Calculated properties

PBEsol run on hexagonal Hf2CrB6 (hafnium chromium boride) (P6/mmm), (10-10) surface plane, 18.4 Å thick film finished: theoretical VBM–CBM gap = 0.00 eV
PBEsol run on orthorhombic TaMo2BC (Pmc21) finished: theoretical VBM–CBM gap = 0.00 eV
HSE06 run on tetragonal BaMgAu2Ga intermetallic (I-4m2), (100) surface plane, 8.9 Å thick film finished: theoretical VBM–CBM gap = 0.00 eV
HSE06 run on rhombohedral YZnAsO(11-20) (R-3m), 5.9 Å thick film finished: theoretical VBM–CBM gap = 1.77 eV [measured: bulk YZnAsO (P4/nmm): band gap 1.9 eV (optical)]
HISS run on rhombohedral TaW2Mo2 intermetallic (R-3m), (10-11) surface plane, 11.2 Å thick film finished: theoretical VBM–CBM gap = 0.00 eV
PBEsol run on trigonal La2Pd6B (lanthanum palladium boride) (P-3m1), (0001) surface plane, 21.2 Å thick film finished: theoretical VBM–CBM gap = 0.00 eV
HSE06 run on anticotunnite magnesium silicide(001), 12.0 Å thick film finished: theoretical VBM–CBM gap = 0.00 eV [measured: bulk Mg2Si (antifluorite, Fm-3m): band gap 0.77 eV (0 K)]
HSE03 run on MgMo4Ir5 (P4/mmm), (110) surface, 3.9 Å film finished: theoretical VBM–CBM gap = 0.00 eV
HSE06 run on triclinic ordered NiBr1.25Cl0.75 (P1) finished: theoretical VBM–CBM gap = 2.14 eV
r2SCAN run on cubic MgRuNiAl intermetallic (F-43m) finished: theoretical VBM–CBM gap = 0.00 eV
PBEsol+D3 run on orthorhombic ordered HgSe0.5Te0.5 (Fdd2) finished: theoretical VBM–CBM gap = 0.00 eV
r2SCAN run on Y3NpSb4 (Pm-3m) finished: theoretical VBM–CBM gap = 0.00 eV
HSE12s run on Zr5CdPb3 (P63/mcm) finished: theoretical VBM–CBM gap = 0.00 eV
HSE06 run on rutile MgF2 (P42/mnm), (110) surface, 16.4 Å film finished: theoretical VBM–CBM gap = 8.24 eV [measured: bulk MgF2 (P42/mnm): band gap 12.0 eV]
PBEsol run on tetragonal PtAu4Ag4 intermetallic (I4/mmm), (001) surface plane, 4.1 Å thick film finished: theoretical VBM–CBM gap = 0.00 eV
r2SCAN run on monoclinic Ba2SbSnP(010) (P21/m), 9.2 Å thick film finished: theoretical VBM–CBM gap = 1.09 eV